Computed values

r²SCAN gives NiPdZn6 (P4/mmm, no. 123) a plasma frequency of 8.16 eV, a rms Fermi velocity of 10.5 ×10⁵ m/s, a resistivity times mean free path of 7.86 ×10⁻¹⁶ Ω m², a lowest plasma frequency of 8.09 eV, a highest plasma frequency of 8.19 eV and a resistivity times mean free path along best axis of 7.75 ×10⁻¹⁶ Ω m². r²SCAN predicts that Y2NiIr3 (R-3m) has a plasma frequency of 3.51 eV, a rms Fermi velocity of 3.52 ×10⁵ m/s, a resistivity times mean free path of 14.8 ×10⁻¹⁶ Ω m², a lowest plasma frequency of 3.45 eV, a highest plasma frequency of 3.63 eV and a resistivity times mean free path along best axis of 13.8 ×10⁻¹⁶ Ω m². r²SCAN gives LaYAl (P-6m2, no. 187) a plasma frequency of 2.07 eV, a rms Fermi velocity of 2.26 ×10⁵ m/s, a resistivity times mean free path of 28.6 ×10⁻¹⁶ Ω m², a lowest plasma frequency of 1.63 eV, a highest plasma frequency of 2.25 eV and a resistivity times mean free path along best axis of 25.3 ×10⁻¹⁶ Ω m². r²SCAN gives TiNbFe2 (P4/mmm) a plasma frequency of 5.01 eV, a rms Fermi velocity of 3.83 ×10⁵ m/s, a resistivity times mean free path of 8.42 ×10⁻¹⁶ Ω m², a lowest plasma frequency of 4.94 eV, a highest plasma frequency of 5.04 eV and a resistivity times mean free path along best axis of 8.36 ×10⁻¹⁶ Ω m². r²SCAN gives A15 Mo3Al a plasma frequency of 4.20 eV, a rms Fermi velocity of 4.95 ×10⁵ m/s and a resistivity times mean free path of 14.4 ×10⁻¹⁶ Ω m². r²SCAN gives BaSr3Ag (Pm-3m, no. 221) a plasma frequency of 2.58 eV, a rms Fermi velocity of 4.08 ×10⁵ m/s, a resistivity times mean free path of 32.3 ×10⁻¹⁶ Ω m² and a spin polarisation of current of 10 %. r2SCAN+U gives CsEuFeO3 (Cmcm, no. 63) a plasma frequency of 0.96 eV, a rms Fermi velocity of 1.20 ×10⁵ m/s, a resistivity times mean free path of 80.9 ×10⁻¹⁶ Ω m², a lowest plasma frequency of 0.06 eV, a highest plasma frequency of 1.30 eV and a resistivity times mean free path along best axis of 51.4 ×10⁻¹⁶ Ω m². r²SCAN gives SrZn2Si2 (P21/m, no. 11) a plasma frequency of 3.45 eV, a rms Fermi velocity of 7.91 ×10⁵ m/s, a resistivity times mean free path of 37.2 ×10⁻¹⁶ Ω m², a lowest plasma frequency of 1.43 eV, a highest plasma frequency of 4.96 eV and a resistivity times mean free path along best axis of 20.4 ×10⁻¹⁶ Ω m². r2SCAN+rVV10 gives Ba2InSb2 (Cmc21, no. 36) a plasma frequency of 1.83 eV, a rms Fermi velocity of 4.16 ×10⁵ m/s, a resistivity times mean free path of 65.7 ×10⁻¹⁶ Ω m², a lowest plasma frequency of 1.04 eV, a highest plasma frequency of 2.75 eV and a resistivity times mean free path along best axis of 32.1 ×10⁻¹⁶ Ω m². r²SCAN predicts that Ag3RhF7 (Cm, no. 8) has a plasma frequency of 0.78 eV, a rms Fermi velocity of 0.74 ×10⁵ m/s, a resistivity times mean free path of 66.7 ×10⁻¹⁶ Ω m², a lowest plasma frequency of 0.59 eV, a highest plasma frequency of 0.99 eV and a resistivity times mean free path along best axis of 41.2 ×10⁻¹⁶ Ω m². r2SCAN+rVV10 predicts that 2H-niobium(IV) selenide has a plasma frequency of 1.58 eV, a rms Fermi velocity of 2.59 ×10⁵ m/s, a resistivity times mean free path of 58.2 ×10⁻¹⁶ Ω m², a lowest plasma frequency of 1.46 eV, a highest plasma frequency of 1.64 eV and a resistivity times mean free path along best axis of 55.9 ×10⁻¹⁶ Ω m². As measured, NbSe2 (P63/mmc) has a plasma energy of 1.21 eV (along c, conductivity sum rule to 8). r²SCAN gives BaMg9Ga2 (I41/amd, no. 141) a plasma frequency of 2.97 eV, a rms Fermi velocity of 4.30 ×10⁵ m/s, a resistivity times mean free path of 26.2 ×10⁻¹⁶ Ω m², a lowest plasma frequency of 2.66 eV, a highest plasma frequency of 3.51 eV and a resistivity times mean free path along best axis of 20.2 ×10⁻¹⁶ Ω m². r²SCAN gives BaMg2In2 (P4/mmm, no. 123) a plasma frequency of 4.61 eV, a rms Fermi velocity of 7.35 ×10⁵ m/s, a resistivity times mean free path of 17.6 ×10⁻¹⁶ Ω m², a lowest plasma frequency of 4.38 eV, a highest plasma frequency of 5.04 eV and a resistivity times mean free path along best axis of 17.0 ×10⁻¹⁶ Ω m². r²SCAN gives CaNi4Zn (P-6m2) a plasma frequency of 3.34 eV, a rms Fermi velocity of 2.37 ×10⁵ m/s, a resistivity times mean free path of 14.0 ×10⁻¹⁶ Ω m², a lowest plasma frequency of 3.04 eV, a highest plasma frequency of 3.88 eV and a resistivity times mean free path along best axis of 10.5 ×10⁻¹⁶ Ω m². r²SCAN gives ZrCu2As2 (P-3m1) a plasma frequency of 2.66 eV, a rms Fermi velocity of 6.19 ×10⁵ m/s, a resistivity times mean free path of 44.4 ×10⁻¹⁶ Ω m², a lowest plasma frequency of 2.41 eV, a highest plasma frequency of 3.11 eV and a resistivity times mean free path along best axis of 33.2 ×10⁻¹⁶ Ω m². r²SCAN gives Y2AgAl (P4/mmm, no. 123) a plasma frequency of 4.18 eV, a rms Fermi velocity of 4.67 ×10⁵ m/s, a resistivity times mean free path of 13.9 ×10⁻¹⁶ Ω m², a lowest plasma frequency of 4.08 eV, a highest plasma frequency of 4.22 eV and a resistivity times mean free path along best axis of 13.5 ×10⁻¹⁶ Ω m². r²SCAN gives Ti4TaFe (C2/m, no. 12) a plasma frequency of 3.31 eV, a rms Fermi velocity of 2.75 ×10⁵ m/s, a resistivity times mean free path of 13.4 ×10⁻¹⁶ Ω m², a lowest plasma frequency of 2.62 eV, a highest plasma frequency of 3.92 eV and a resistivity times mean free path along best axis of 9.58 ×10⁻¹⁶ Ω m². r²SCAN gives Nb5IrPt4 (P4/mmm, no. 123) a plasma frequency of 6.10 eV, a rms Fermi velocity of 6.30 ×10⁵ m/s, a resistivity times mean free path of 8.77 ×10⁻¹⁶ Ω m², a lowest plasma frequency of 4.68 eV, a highest plasma frequency of 6.70 eV and a resistivity times mean free path along best axis of 7.29 ×10⁻¹⁶ Ω m². r²SCAN gives MgZrCu (I4mm) a plasma frequency of 5.03 eV, a rms Fermi velocity of 5.02 ×10⁵ m/s, a resistivity times mean free path of 10.1 ×10⁻¹⁶ Ω m², a lowest plasma frequency of 4.38 eV, a highest plasma frequency of 5.32 eV and a resistivity times mean free path along best axis of 9.17 ×10⁻¹⁶ Ω m². r²SCAN predicts that Pd5SbSe (P4/mmm, no. 123) has a plasma frequency of 4.40 eV, a rms Fermi velocity of 4.32 ×10⁵ m/s, a resistivity times mean free path of 12.1 ×10⁻¹⁶ Ω m², a lowest plasma frequency of 4.00 eV, a highest plasma frequency of 4.59 eV and a resistivity times mean free path along best axis of 10.8 ×10⁻¹⁶ Ω m². r²SCAN predicts that TiCoRhCu (Pmmm, no. 47) has a plasma frequency of 3.72 eV, a rms Fermi velocity of 4.34 ×10⁵ m/s, a resistivity times mean free path of 16.6 ×10⁻¹⁶ Ω m², a lowest plasma frequency of 2.89 eV, a highest plasma frequency of 4.20 eV and a resistivity times mean free path along best axis of 12.8 ×10⁻¹⁶ Ω m². r²SCAN predicts that Nb4V2C3P3 (C2/c, no. 15) has a plasma frequency of 3.51 eV, a rms Fermi velocity of 3.93 ×10⁵ m/s, a resistivity times mean free path of 16.6 ×10⁻¹⁶ Ω m², a lowest plasma frequency of 3.42 eV, a highest plasma frequency of 3.64 eV and a resistivity times mean free path along best axis of 15.4 ×10⁻¹⁶ Ω m². r²SCAN gives CaGaAl (P63mc, no. 186) a plasma frequency of 2.11 eV, a rms Fermi velocity of 5.93 ×10⁵ m/s, a resistivity times mean free path of 68.1 ×10⁻¹⁶ Ω m², a lowest plasma frequency of 1.57 eV, a highest plasma frequency of 2.34 eV and a resistivity times mean free path along best axis of 57.2 ×10⁻¹⁶ Ω m². r²SCAN predicts that La11Au4Al9 (Cmmm, no. 65) has a plasma frequency of 2.35 eV, a rms Fermi velocity of 3.18 ×10⁵ m/s, a resistivity times mean free path of 30.3 ×10⁻¹⁶ Ω m², a lowest plasma frequency of 1.62 eV, a highest plasma frequency of 3.32 eV and a resistivity times mean free path along best axis of 16.1 ×10⁻¹⁶ Ω m².